DFT results

Within GGA-PBE, calcite-type GaBO₃ is found to have a volume of 8.9 Å³/atom. Experiment gives GaBO3 (R-3c) a volume of 8.53 Å³/atom (100 K, diffraction).
Within PBEsol-1/2, olivine-type Cd₂GeO₄ (single point on the r2SCAN geometry) is found to have a calculated band gap of 3.70 eV. In experiments on Cd2GeO4 (Pnma), the band gap is 3.15 eV (indirect).